Computed values

Crystal	Space group	expt.	Functional	Result
potassium nickel bromide K$_{2}$NiBr$_{6}$	C2/m	-	r2SCAN+rVV10	maximum local magnetic moment 1.44 Bohr magnetons; magnetic polarization J 0.00 T; E(lowest non-FM order) − E(FM) -197 meV per magnetic atom
K$_{4}$MnOF$_{4}$	R3m	-	r2SCAN	maximum local magnetic moment 3.95 Bohr magnetons; magnetic polarization J 0.00 T; E(lowest non-FM order) − E(FM) -110.1 meV per magnetic atom
Mn3Co6Sn2As	Cmcm	-	r2SCAN	maximum local magnetic moment 3.44 Bohr magnetons; magnetic polarization J 1.22 T; abs(P(E$_{F}$)) 62 %; E(lowest non-FM order) − E(FM) 87 meV per magnetic atom
Os2OCl8	P-1	-	HSE06+D3	maximum local magnetic moment 1.02 Bohr magnetons; magnetic polarization J 0.00 T; E(lowest non-FM order) − E(FM) -270 meV per magnetic atom
cubic double perovskite Sr$_{2}$MnMoO$_{6}$	-	Sr2MnMoO6 (P21/c): ordered moment = 4.17 μB (for Mn, 1.8 K, neutron powder diffraction)	HSE06	maximum local magnetic moment 4.14 Bohr magnetons; magnetic polarization J 0.00 T
yttrium copper iron oxide Y$_{4}$CuFe$_{3}$O$_{12}$	P$\bar{1}$	-	r2SCAN+U	maximum local magnetic moment 3.93 Bohr magnetons; magnetic polarization J 0.16 T; E(lowest non-FM order) − E(FM) -96 meV per magnetic atom
La$_{3}$MnAs$_{3}$O	R3m	-	r2SCAN	maximum local magnetic moment 3.55 Bohr magnetons; magnetic polarization J 0.00 T; E(lowest non-FM order) − E(FM) -107 meV per magnetic atom
manganese selenide MnSe	P4/nmm	-	r2SCAN	maximum local magnetic moment 4.11 Bohr magnetons; magnetic polarization J 0.00 T; E(lowest non-FM order) − E(FM) -353 meV per magnetic atom
nickel manganese vanadium oxide Ni$_{2}$Mn$_{3}$V$_{3}$O$_{12}$	P1	-	r2SCAN+rVV10	maximum local magnetic moment 3.30 Bohr magnetons; magnetic polarization J 0.00 T; E(lowest non-FM order) − E(FM) -27 meV per magnetic atom
chromium manganese gallium carbide CrMnGaC	P6$_{3}$mc	-	r2SCAN	maximum local magnetic moment 2.75 Bohr magnetons; magnetic polarization J 0.00 T; abs(P(E$_{F}$)) 0.0 %; E(lowest non-FM order) − E(FM) -5 meV per magnetic atom
lepidocrocite-type VO(OH)	Cmc2$_{1}$	-	r2SCAN+U+rVV10	maximum local magnetic moment 1.51 Bohr magnetons; magnetic polarization J 0.00 T; E(lowest non-FM order) − E(FM) -18 meV per magnetic atom
CrSbO$_{4}$	I4$_{1}$md	-	r2SCAN+U	maximum local magnetic moment 2.41 Bohr magnetons; magnetic polarization J 0.00 T; E(lowest non-FM order) − E(FM) -9 meV per magnetic atom